DFT results

Zr3Sc (space group P4/mmm) by PET-OMat-S (machine-learned potential) -> C44 35.44 GPa, ν_H 0.349, speed of sound (longitudinal, polycrystalline) 4.340 km/s, shear sound speed (polycrystalline) 2.089 km/s, θ_D from elastic constants 244.4 K
CuPdScMg (space group F-43m) by GGA-PBEsol -> C44 51.03 GPa, directionally averaged bare plasma frequency 6.230 eV, directionally averaged resistivity–mean free path product 8.238 10⁻¹⁶ Ω m², ν_H 0.334, speed of sound (longitudinal, polycrystalline) 4.958 km/s, shear sound speed (polycrystalline) 2.473 km/s
MoNb (space group Fd-3m) by HSE03 -> C44 40.12 GPa, ν_H 0.376, speed of sound (longitudinal, polycrystalline) 5.782 km/s, shear sound speed (polycrystalline) 2.575 km/s, θ_D from elastic constants 340.6 K; vs observed: Nb0.5Mo0.5 (alloy, bcc, Im-3m): Debye temperature = 380 K (calorimetric)
HgCd2S2Te (space group P3m1) by Stillinger-Weber (force field) -> C44 24.02 GPa, ν_H 0.298, speed of sound (longitudinal, polycrystalline) 3.769 km/s, shear sound speed (polycrystalline) 2.022 km/s, θ_D from elastic constants 222.4 K
MoPtAl2 (space group P4/mmm) by HISS (remark: doubtful: differences from other cells or methods may come from unequal k-meshes, smearings or other settings) -> C44 81.23 GPa
Mo2WVSi8 (space group P4/mmm) by PET-OMat-S (machine-learned potential) -> C44 173.8 GPa, ν_H 0.189, speed of sound (longitudinal, polycrystalline) 7.754 km/s, shear sound speed (polycrystalline) 4.803 km/s, θ_D from elastic constants 663.5 K
ReRb2CsO4 (space group I-4) by MACE-MPA-0+D3(BJ) (machine-learned potential) -> C44 9.26 GPa, ν_H 0.343, speed of sound (longitudinal, polycrystalline) 3.088 km/s, shear sound speed (polycrystalline) 1.510 km/s, θ_D from elastic constants 180.2 K
chalcopyrite BeSiAs2 (space group I-42d) by PET-OMAD-S (machine-learned potential) -> C44 66.44 GPa, ν_H 0.224, speed of sound (longitudinal, polycrystalline) 5.930 km/s, shear sound speed (polycrystalline) 3.538 km/s, θ_D from elastic constants 438.4 K
ordered Ta1.5Nb0.5N (space group P3m1) by PET-OMat-S (machine-learned potential) -> C44 71.70 GPa, ν_H 0.352, speed of sound (longitudinal, polycrystalline) 5.107 km/s, shear sound speed (polycrystalline) 2.438 km/s, θ_D from elastic constants 341.7 K
InCu2Ca (space group Fm-3m) by GGA-PBEsol -> C44 22.95 GPa, ν_H 0.355, speed of sound (longitudinal, polycrystalline) 3.948 km/s
Sn2Ca (space group P-3m1) by vdW-DF2 -> C44 17.76 GPa, ν_H 0.281, speed of sound (longitudinal, polycrystalline) 3.399 km/s, shear sound speed (polycrystalline) 1.876 km/s, θ_D from elastic constants 192.1 K
ordered Sc0.5In0.5N (space group P3m1) by PET-OMat-S (machine-learned potential) -> C44 48.79 GPa, ν_H 0.327, speed of sound (longitudinal, polycrystalline) 6.179 km/s, shear sound speed (polycrystalline) 3.134 km/s, θ_D from elastic constants 421.5 K
RuNaF6 (space group P312) by GGA-PBEsol -> C44 13.84 GPa, largest atomic spin magnetic moment 1.724 μ_B, ν_H 0.298, speed of sound (longitudinal, polycrystalline) 2.917 km/s, shear sound speed (polycrystalline) 1.564 km/s, θ_D from elastic constants 211.2 K
HfScC2 (space group P63/mmc) by MACE-MPA-0 (machine-learned potential) -> C44 97.62 GPa, ν_H 0.266, speed of sound (longitudinal, polycrystalline) 6.661 km/s, shear sound speed (polycrystalline) 3.759 km/s, θ_D from elastic constants 531.8 K
NbAs (space group I41md) by PET-OMAD-S (machine-learned potential) -> C44 76.59 GPa, ν_H 0.291, speed of sound (longitudinal, polycrystalline) 5.617 km/s, shear sound speed (polycrystalline) 3.052 km/s, θ_D from elastic constants 392.7 K; vs observed: Debye temperature = 450 K (Weyl semimetal phase, single crystal, calorimetric, thermal relaxation calorimetry)
Si6GeSn5 (space group P3m1) by PET-MAD-S 1.6 (machine-learned potential) -> C44 27.06 GPa, ν_H 0.270, Vickers hardness predicted by an empirical model 4.977 GPa, speed of sound (longitudinal, polycrystalline) 4.885 km/s, shear sound speed (polycrystalline) 2.741 km/s, θ_D from elastic constants 305.3 K
PtMoS3Te (space group P3m1) by rVV10 -> C44 12.45 GPa, ν_H 0.270
ordered Cd0.2Hg0.2Zn0.6S (space group R3m) by Stillinger-Weber (force field) -> C44 25.45 GPa, ν_H 0.333, speed of sound (longitudinal, polycrystalline) 4.971 km/s, shear sound speed (polycrystalline) 2.490 km/s, θ_D from elastic constants 297.9 K
ordered Cd0.2Zn0.8Se0.8Te0.2 (space group R3m) by SevenNet-l3i5 (machine-learned potential) -> C44 15.33 GPa, ν_H 0.342, speed of sound (longitudinal, polycrystalline) 3.756 km/s, shear sound speed (polycrystalline) 1.840 km/s, θ_D from elastic constants 208.0 K
CuNi2Co (space group R-3m) by EAM (force field) -> C44 64.12 GPa, ν_H 0.299, speed of sound (longitudinal, polycrystalline) 5.402 km/s, shear sound speed (polycrystalline) 2.892 km/s, θ_D from elastic constants 430.1 K
kesterite CdCu2GeS4 by PET-OMat-S (machine-learned potential) -> C44 37.69 GPa, highest zone-center phonon frequency of the computed cell 332.8 cm-1, ν_H 0.321, speed of sound (longitudinal, polycrystalline) 4.815 km/s, shear sound speed (polycrystalline) 2.471 km/s, θ_D from elastic constants 301.8 K
TlPF6 (space group R-3) by PET-MAD-S 1.6 (machine-learned potential) -> C44 3.59 GPa, ν_H 0.330, speed of sound (longitudinal, polycrystalline) 2.525 km/s, shear sound speed (polycrystalline) 1.273 km/s, θ_D from elastic constants 174.8 K
WCu4Al3 (space group P4/mmm) by PET-OMat-S (machine-learned potential) -> C44 77.43 GPa, ν_H 0.349, speed of sound (longitudinal, polycrystalline) 4.978 km/s, shear sound speed (polycrystalline) 2.400 km/s, θ_D from elastic constants 338.8 K
ThOHBr (space group R-3m) by SevenNet-0+D3(BJ) (machine-learned potential) -> C44 1.52 GPa, ν_H 0.360
SrMnF6 (space group R-3m) by GGA-PBEsol -> C44 26.98 GPa, largest atomic spin magnetic moment 2.478 μ_B, ν_H 0.342, speed of sound (longitudinal, polycrystalline) 4.603 km/s, shear sound speed (polycrystalline) 2.256 km/s, θ_D from elastic constants 326.6 K
MgCdZn2Te4 (space group P-42m) by PET-MAD-S 1.6+D3(BJ) (machine-learned potential) -> C44 24.40 GPa, ν_H 0.317, speed of sound (longitudinal, polycrystalline) 3.601 km/s, shear sound speed (polycrystalline) 1.862 km/s, θ_D from elastic constants 198.2 K
HgCuAgSiS4 (space group I-4) by PET-MAD-S 1.6 (machine-learned potential) -> C44 28.96 GPa, ν_H 0.356, speed of sound (longitudinal, polycrystalline) 4.239 km/s, shear sound speed (polycrystalline) 2.004 km/s, θ_D from elastic constants 244.3 K
AlAg2Sc3 (space group P-3m1) by PET-OMAD-S (machine-learned potential) -> C44 31.92 GPa, ν_H 0.314, speed of sound (longitudinal, polycrystalline) 4.901 km/s, shear sound speed (polycrystalline) 2.552 km/s, θ_D from elastic constants 317.1 K
SnGaNi (space group F-43m) by GGA-PBEsol -> C44 42.98 GPa, directionally averaged bare plasma frequency 7.190 eV, directionally averaged resistivity–mean free path product 9.844 10⁻¹⁶ Ω m², ν_H 0.319, speed of sound (longitudinal, polycrystalline) 4.494 km/s, shear sound speed (polycrystalline) 2.317 km/s
Mg3Zn2O5 (space group R-3m) by MACE-MPA-0 (machine-learned potential) -> C44 65.17 GPa, ν_H 0.282, speed of sound (longitudinal, polycrystalline) 7.485 km/s, shear sound speed (polycrystalline) 4.124 km/s, θ_D from elastic constants 638.2 K
CdSrSi (space group P63/mmc) by HSE -> C44 32.29 GPa, ν_H 0.189, speed of sound (longitudinal, polycrystalline) 4.440 km/s, shear sound speed (polycrystalline) 2.748 km/s, θ_D from elastic constants 302.0 K
WCo2Si3 (space group P-4m2) by PET-OMat-S (machine-learned potential) -> C44 83.01 GPa, ν_H 0.315, speed of sound (longitudinal, polycrystalline) 6.305 km/s, shear sound speed (polycrystalline) 3.276 km/s, θ_D from elastic constants 456.5 K